Computed values

Q: What does PBE give for the palladium tantalum sulfide PdTa2S6 (space group No. 12)?
A: The formation energy is -0.9 eV/atom.

Task: estimate the G0W0 from r2SCAN result for PdSeCl (space group No. 12) (start: r²SCAN).
Answer: least direct gap by G0W0 from r2SCAN 1.67 eV and excess of the least direct gap over the band gap by G0W0 from r2SCAN 0.33 eV

Task: estimate the r2SCAN result for the lithium dysprosium sulfide Li3DyS3 (space group No. 148).
Answer: density 3.44 g/cm³ and energy above competing phases 21 meV/atom

Q: What does HSE06, with the vacuum from r2SCAN+rVV10 give for the (0001) surface of Al3O4F (space group P-1)?
A: The ionisation energy by HSE06 is 10.03 eV and the electron affinity by HSE06 is 1.76 eV.

Task: estimate the r2SCAN result for the vanadium germanide V5Ge3 (space group No. 140) (spin-paired calculation).
Answer: shear modulus 111 GPa and Young's modulus 280 GPa

Task: estimate the r2SCAN result for the lanthanum manganese niobium oxide La2MnNbO6 (space group No. 14).
Answer: magnetic moment 0.4 μB/atom

Task: estimate the a learned potential result for Cu2O2Cl (space group No. 11).
Answer: height above the crystal of the lowest other structure that a search finds, as a learned potential alone relaxes both -32 meV per atom

Q: What does r2SCAN give for intermetallic Sc3NiPd2Ga3 (space group No. 189)?
A: The magnetic moment is 0.0 μB/atom.

Task: estimate the PBE result for α-cristobalite aluminium phosphate.
Answer: volume 16 Å³/atom
Experiment gives AlPO4 (P3221) a volume of 12.88 Å³/atom (298 K, diffraction).

Task: estimate the r2SCAN+rVV10 result for cubic ZIS (space group No. 227).
Answer: volume 21 Å³/atom
In experiments on it, the volume is 21.21 Å³/atom (diffraction).

Task: estimate the r2SCAN result for the thulium manganese germanide TmMn2Ge2 (space group No. 139).
Answer: density 7.99 g/cm³, energy above competing phases -25 meV/atom and states at Fermi level 0.52 per eV per atom

Q: What does r2SCAN give for the titanium technetium oxide TiTcO4 (space group No. 109)?
A: The magnetic moment is 0.0 μB/atom.

Task: estimate the optB86b-vdW result for AlSbO3 (space group No. 148).
Answer: density 4.62 g/cm³ and energy above competing phases 13 meV/atom

Q: What does r2SCAN give for KCa2CuO2Cl3 (space group No. 38)?
A: The magnetic moment is 0.0 μB/atom.

Task: estimate the r2SCAN+U+rVV10 result for the beryllium manganese oxide Be2MnO3 (space group No. 36).
Answer: largest atomic moment 4.08 μB, magnetisation 0.00 T and lead of parallel spins over the best other order -59 meV per magnetic atom

Task: estimate the r2SCAN result for Cs3Mo5S10Cl3 (space group No. 4).
Answer: density 3.66 g/cm³, energy above competing phases 39 meV/atom and cohesive energy 4.33 eV/atom